{"formula": "ilmenite SnCdO3", "case": "(0001) surface, 10.0-Å-thick slab", "xc": "PBE+D3", "CBM depth below vacuum [eV]": 4.8}
{"formula": "MgIn2S4", "sg": "I41/amd", "case": "Na substituting for Mg, 1 in 4", "xc": "PBEsol", "ΔE_sub [eV]": 2.1}
{"formula": "Al2In3ScN6", "sg": "Cm, No. 8", "xc": "PET-OMAD-S (machine-learned potential)", "cell volume per atom [A^3/atom]": 13}
{"formula": "BaCd2P2", "sg": "P-3m1", "xc": "revTPSS", "theoretical widest gap in the density of states around E_F [eV]": 0.856, "theoretical E_gap (HOMO-LUMO) [eV]": 0.856, "experimental value": "band gap 1.46 eV (powder, photoluminescence)"}